With DFT-r2SCAN, we obtain for monoclinic Li3GdI6 (lithium gadolinium iodide) (#12) a shear modulus of 8 GPa and a Young's modulus of 20 GPa.
With DFT-r2SCAN, we obtain for orthorhombic niobium dioxide (#33) a volume of 11.7 Å³/atom. Experiment gives NbO2 (I41/a) a volume of 11.68 Å³/atom (diffraction).